compound, symmetry, system, functional, result, expt.
BiSbAs, P-3m1, -, r²SCAN+rVV10, density ρ 7.70 g/cm³; E_hull (compound itself excluded from the hull) 41 meV per atom; E_coh per atom 2.79 eV/atom; total density of states (TDOS) at EF 0.087 per eV per atom, -
Fe3S, P4/nmm, -, r²SCAN, density ρ 5.58 g/cm³; E_hull (compound itself excluded from the hull) 153 meV per atom; E_coh per atom 4.36 eV/atom; total density of states (TDOS) at EF 0.61 per eV per atom, Fe3S (I-4): density 7.05 g/cm³ (298 K)
NiBaTe2, Cmcm, -, HSE06, calculated direct gap Eg^dir 0.76 eV; calculated band gap with SOC 0.39 eV, -
NaCoGe2O6, P-31m, temperature: 300, HSE06, "lattice contribution to the thermal conductivity at room temperature, maximum over all directions (Boltzmann transport, HSE06) 19.77 W/m·K; average isotopically pure lattice thermal conductivity at room temperature (BTE, HSE06) 14.02 W/m·K; τ_4ph⁻¹/τ_tot⁻¹ for heat-carrying phonons at room temperature (HSE06, Boltzmann equation) 15.3 %; phonon MFP at 50% of cumulative κL at room temperature from the HSE06 Boltzmann transport equation 25.8 nm; κ_lat (a axis, 300 K, HSE06 BTE) 19.77 W/m·K; lattice thermal conductivity κb at room temperature from HSE06 BTE calculations 19.77 W/m·K", -
HfSnO4, Pmmm, -, "a photodiode's simulation (drift-diffusion, with HSE06's gap and AMSET on r²SCAN's bands)", photodiode cut-off frequency 6.24 GHz; η × f_3dB 6.24 GHz; photodiode saturation current density 833.0 A/cm²; photodiode quantum efficiency (QE) at 193 nm 100 %, -
AlGaCo, Pnma, "(010) surface plane, treated as non-magnetic", r²SCAN, work function 4.73 eV, -
mercuric sulfide, P3_121, -, HSE06, calculated energy band gap 2.86 eV, "band gap 2.1 eV (cinnabar (alpha), direct)"
YTb4N3, R3m, -, r²SCAN, density ρ 8.16 g/cm³; E_hull (compound itself excluded from the hull) 31 meV per atom; total density of states (TDOS) at EF 0.21 per eV per atom, -
Ta2ZrHfO9, C2/m, -, HSE06, "lattice contribution to the thermal conductivity at room temperature, maximum over all directions (Boltzmann transport, HSE06) 6.61 W/m·K", -
Cu2Nb3Ti2, I4/mmm, -, r²SCAN, average volume per atom 15.8 Å^3/atom, -
silicon dioxide, C2/m, -, r²SCAN, shear modulus 50 GPa; E-modulus 128 GPa, "SiO2 (P3121): shear modulus 44.3 GPa (295 K, Voigt-Reuss-Hill average of measured elastic constants); SiO2 (amorphous, fused silica): Young's modulus 72 GPa (298 K)"
V3IrO9, C2/c, -, r²SCAN+U+rVV10, net magnetization 0.00 μ_B/atom, -